First-principles data

Crystal, Symmetry, Method, V/N [Å^3/atom], observed
SrFeCmRuO6, Pc, r²SCAN+U, 12, -
Sr3PuO6, R-3, r²SCAN, 17, -
LiFe4CrO8, C2/m, r²SCAN+U, 10, -
PrCoGe2, Cmcm, r²SCAN, 19, -
La4Ir2Br, R-3m, r²SCAN+rVV10, 32, -
Tl3TmSe3, P21/m, r²SCAN+rVV10, 31, -
Cu5ZnAl2, I41/amd, r²SCAN, 12, -
Sc4Ni3Cu, P4/mmm, r²SCAN, 16, -
Y3Co2Ni7, R-3m, r²SCAN, 14, -
Zr2NbCu, P4/mmm, r²SCAN, 19, -
monoclinic FeC2O4·2H2O, -, r²SCAN+U+rVV10, 9, volume = 9.96 Å³/atom (diffraction)
Rb6Zn2O5, C2/m, r²SCAN, 22, -
YScC, P3m1, r²SCAN+rVV10, 20, -
La2OCl3, C2/m, r²SCAN+rVV10, 25, -
Sc2MgZr, P4/mmm, r²SCAN, 24, -
Ti2PdPtIn2, P-6m2, r²SCAN, 17, -
LiY2IrO6, P21/c, r²SCAN, 11, -
LiTl2MnI6, P-1, r²SCAN+U+rVV10, 35, -
In6Br5Cl, Immm, r²SCAN+rVV10, 30, -
C12H7FO3, P-1, r²SCAN+rVV10, 9, "volume = 9.84 Å³/atom (120 K, diffraction)"
Tb3YS6, R-3, r²SCAN+rVV10, 26, -
Ca2MgAu4Al3, P-4m2, r²SCAN, 21, -
C16H15N5O, P-1, r²SCAN+rVV10, 9, -
K2CaSi2O5(CO3), P6322, r²SCAN, 14, -